Calculated properties

La2FeNiO6 (R-3, #148) | PBEsol+SOC | average DOS within approximately ±0.2 eV of the Fermi level 0.476 states/eV per atom | maximum local spin moment 2.133 Bohr magnetons | largest magnitude of the atomic orbital moment μL 0.100 Bohr magnetons
GaGe3C3N (Pm, #6) | r²SCAN | avg. NN distance at the Ge site (4 neighbors) 1.958 Å
NbTiC (P4/nmm, #129) | PET-MAD-S 1.6 (machine-learned potential) | stiffness matrix element C44 108.6 GPa | Poisson's ratio (Voigt–Reuss–Hill average) 0.239 | longitudinal wave velocity of the polycrystalline aggregate 7.295 km s⁻¹ | speed of sound (shear waves, polycrystal) 4.272 km s⁻¹ | Debye temperature from elastic constants 593.2 K
In2HfN3 (P-3m1) | HSE | bulk modulus B0 166 GPa
TiAuZnAl (F-43m, #216) | OFR2 | average DOS within approximately ±0.2 eV of the Fermi level 0.754 states/eV per atom | Fermi velocity averaged over the Fermi surface 2.743 10⁵ m/s
BaMg2S3 (P-3m1, #164) | HSE (remark: doubtful: it includes the strain energy of another functional's geometry) | formation energy -1.7 eV atom⁻¹
Hf4Mo (R-3m) | MACE-MPA-0 (machine-learned potential) | cell volume per atom 21 Å^3/atom
Na3BiS4 (I-43m), on the lattice of Na3SbS4 | r2SCAN+D4 | theoretical minimum vertical band gap 1.054 eV
Ca4As2ClI (R-3m, #166) | GGA-PBEsol | lowest ω_opt(Γ) (< 0 if imaginary) 44.04 cm^-1 | average high-frequency dielectric constant 6.340 | long-wavelength index of refraction (isotropic average) 2.518 | optical birefringence (extraordinary minus ordinary) -0.198
ordered Cd0.25Zn0.75O (P-4m2, #115) | RPA@r2SCAN | formation energy -1.6 eV atom⁻¹
Mg2Hg3S4Se (R3m, #160) | TASK | effective mass of electrons 0.15 m0
Sc2GaAl3P6 (P31m) | PET-OMat-S+D3(BJ) (machine-learned potential) | Voigt–Reuss–Hill shear modulus 21.63 GPa | E_VRH 59.38 GPa | stiffness matrix element C11 110.5 GPa | stiffness matrix element C12 64.34 GPa | stiffness matrix element C13 61.75 GPa | stiffness matrix element C33 104.9 GPa
Mg2SrBr6 (P-62m, #189) | r²SCAN | lowest ω_opt(Γ) (< 0 if imaginary) -175.8 cm^-1 | average high-frequency dielectric constant 3.700 | long-wavelength index of refraction (isotropic average) 1.924 | optical birefringence (extraordinary minus ordinary) 0.023
Sr4SnS5 (R-3m, #166) | PET-MAD-S 1.6 (machine-learned potential) | cell volume per atom 27 Å^3/atom
MgHfGa6 (P4/mmm, #123) | MACE-MPA-0 (machine-learned potential) | cell volume per atom 18 Å^3/atom
Hf2Al (I4/mcm, #140) | PET-OMat-S (machine-learned potential) | cell volume per atom 20 Å^3/atom
HfCrSi2C4 (P3m1, #156), on the lattice of HfTaSi2C4 | MACE-MPA-0 (machine-learned potential) | lowest ω_opt(Γ) (< 0 if imaginary) 72.27 cm^-1
NiPt2Pd (P4/mmm, #123) | GGA-PBEsol | longitudinal wave velocity of the polycrystalline aggregate 4.674 km s⁻¹ | speed of sound (shear waves, polycrystal) 2.314 km s⁻¹ | Debye temperature from elastic constants 322.3 K
Ta3Hg (Pm-3n, #223) | SCAN | cell volume per atom 18 Å^3/atom
BaMgW2O8 (I-4m2, #119) | HSE (remark: without LO-TO splitting) | ω_max(Γ) 1025 cm^-1
Ti4AuAg (P4/mmm, #123) | EAM (force field) (remark: doubtful: it relaxed to a cell whose proportions differ from the given one's by over 8%; without LO-TO splitting) | ω_max(Γ) 249 cm^-1
PtPdSe4 (P2_1/c, #14), +1.5% biaxial strain in the (001) plane | r2SCAN+rVV10 | lowest ω_opt(Γ) (< 0 if imaginary) 13.00 cm^-1
Zn3AsBr3 (Pm, #6) | r2SCAN+rVV10 (remark: doubtful: it includes the strain energy of another functional's geometry) | formation energy -0.8 eV atom⁻¹
Zn5S2SeTe2 (R3m, #160), +1.5% uniaxial strain along [1-100] | r²SCAN | cell volume per atom 24 Å^3/atom
Ga2Se2Te (I41md), -1% uniaxial strain along [001] | AM05 | cell volume per atom 29 Å^3/atom [measured: unstrained Ga2Se2Te (I41md): volume = 28.26 Å³/atom (diffraction)]
Ti2N (P-3m1), +1.2% shear strain between [11-20] and [1-100] | HSE03 | lowest ω_opt(Γ) (< 0 if imaginary) 203.8 cm^-1
BaSrCdP2 (Cmc2_1, #36), on the lattice of BaSrZnP2 | GGA-PBEsol (remark: without LO-TO splitting) | ω_max(Γ) 290 cm^-1
KAuSe2 (P4/mbm, #127), -3% biaxial strain in the (100) plane | r²SCAN | strain energy 10.94 meV per atom | mean in-plane stress (negative in compression) -2.147 GPa
CaAuCuSi2 (I-4m2), on the lattice of CaNiCuSi2 | r²SCAN | ⟨dNN⟩ 2.455 Å | avg. NN distance at the Au site (4 neighbors) 2.395 Å
Cr8MgGa (P-1, #2) | r²SCAN | density 7.004 g/cm³ | ⟨dNN⟩ 2.454 Å | length of lattice vector a 4.811 Å | length of lattice vector b 4.812 Å | c 5.731 Å | mean bond length at the Mg site for 14-fold coordination 2.703 Å
NbWMo4 (Cmmm, #65) | r²SCAN | length of lattice vector a 4.488 Å | length of lattice vector b 9.525 Å | c 4.494 Å | density 11.42 g/cm³ | ⟨dNN⟩ 2.740 Å
hcp strontium | r²SCAN | stiffness matrix element C13 3.92 GPa | stiffness matrix element C33 30.04 GPa | stiffness matrix element C44 5.68 GPa | Poisson's ratio (Voigt–Reuss–Hill average) 0.263 | longitudinal wave velocity of the polycrystalline aggregate 2.876 km s⁻¹ | speed of sound (shear waves, polycrystal) 1.632 km s⁻¹ [measured: Sr (Fm-3m): longitudinal speed of sound = 2.7 km/s, transverse speed of sound = 1520 m/s; Sr (α (A1), Fm-3m): Poisson's ratio = 0.28 (298 K)]